{"compound": "lanthanum yttrium oxide", "space_group": "C2, #5", "method": "HSE", "atomic volume [Å³ per atom]": 16.5}
{"compound": "NbSb3O8", "space_group": "Pc, #7", "method": "r²SCAN", "D_calc [g cm⁻³]": 6.06, "energy relative to competing phases [meV atom⁻¹]": 4, "atomization energy per atom [eV per atom]": 4.93}
{"compound": "KNbO3", "space_group": "Amm2", "method": "r²SCAN", "formation enthalpy [eV per atom]": -2.78, "experimental value": "formation enthalpy -1336 kJ/mol (orthorhombic perovskite, powder, 298 K, oxide melt solution calorimetry with thermochemical cycle)"}
{"compound": "HgMoTe2", "space_group": "P-6m2", "method": "r²SCAN+rVV10", "total magnetic moment per atom [μ_B/atom]": 0.00}
{"compound": "Zn3Ni", "space_group": "P6_3/mmc, #194", "method": "r²SCAN", "atomic volume [Å³ per atom]": 12.6}
{"compound": "Ra2Ga2Se5", "space_group": "Pbca", "method": "r²SCAN+rVV10", "total magnetic moment per atom [μ_B/atom]": 0.00}
{"compound": "KNaTa2O6", "space_group": "R3m", "method": "HSE", "total magnetic moment per atom [μ_B/atom]": 0.00}
{"compound": "Pb2ZnSi2O7", "space_group": "C2/c", "method": "r²SCAN", "D_calc [g cm⁻³]": 6.39, "atomization energy per atom [eV per atom]": 5.28}